Simulation summary

With DFT-r2SCAN, we obtain for zircon-type thulium vanadate a ΔHf of -3.33 eV atom⁻¹.
Calculations on LaCoGe (P2₁3, No. 198) with DFT-r2SCAN yield a magnetic moment per atom of 0.00 μB/atom.
Calculations on the (100) surface of Pd2Se (Pnma) with DFT-r2SCAN yield an E_surf of 0.55 J m-2.
With DFT-r2SCAN, we obtain for Bi2Al4O9 (Pbam) an ε(0) of 12.7.
With DFT-r2SCAN, we obtain for Ti₅Ni₁₆ (P6̄m2, No. 187) (no spin) a ΔHf of -0.41 eV atom⁻¹.
Calculations on the (101) face of Ca₄As₂O (Pnma, No. 62) with r2SCAN+rVV10 yield an E_surf of 0.88 J m-2.
Calculations on Hf2N2Te (P21/m) with DFT-r2SCAN yield a ΔHf of -1.64 eV atom⁻¹.
Calculations on potassium carbodiimide (C2/m, No. 12) with DFT-r2SCAN yield a ΔHf of -0.60 eV atom⁻¹.
Calculations on CsSbTe2 (R3m) with r2SCAN+rVV10 yield a computed band gap of 0.94 eV.
Calculations on Li2Ba2AgAsTe2 (P63mc) with r2SCAN+rVV10 yield a G of 22 GPa and a modulus of elasticity of 56 GPa.
Calculations on Ba₉Ge₄O (I4/m, No. 87) with DFT-r2SCAN yield a K0 of 27 GPa.
With derived from HSE06, and from the study of self-trapping (r2SCAN+rVV10, with the carrier's self-interaction removed), we obtain for Mg7Zn8AlOF31 (Cm) a computed Eg − STH level depth of 2.27 eV.
Calculations on Ti(OH)₄ (Fdd2, No. 43) with r2SCAN+U+rVV10 yield a volume per atom of 7.3 Å³ per atom.
With DFT-r2SCAN, we obtain for the (101̄) face of CsAgZrS₃ (P2₁/m, No. 11) a valence band maximum below the vacuum level of 2.09 eV.
Experimentally, ThGeO4 (I41/amd) has a volume of 14.24 Å³/atom (diffraction). Calculations on ThGeO4 (I41/a) with DFT-HSE06 yield a volume per atom of 12.7 Å³ per atom.
Calculations on Pt2Cu (P-3m1) with r2SCAN+D4 yield a ΔHf of -0.12 eV atom⁻¹.